DFT results

## Na2SiN2 [C2/m]
DFT-r2SCAN results
lowest optical phonon at the zone centre (negative if imaginary): 114.2 cm⁻¹

## cubic Li₃Ga [Fm-3m, #225], 3 GPa
AM05 results
lowest optical phonon at the zone centre (negative if imaginary): 242.8 cm⁻¹

## rock-salt InP, ε_biax = -0.5% in the (110) plane
GFN1-xTB (tight binding) results
remark: without LO-TO splitting
highest zone-center phonon frequency: 248 cm-1
experimental value: unstrained InP (zincblende, F-43m): highest zone-centre phonon = 308.2 cm⁻¹ (4.2 K, quoted from earlier work)

## rhombohedral SrHfO₃ [R-3, #148], (0001) in-plane biaxial strain of +2%, no out-of-plane cell relaxation
DFT-PBEsol results
remark: without LO-TO splitting
highest zone-center phonon frequency: 623 cm-1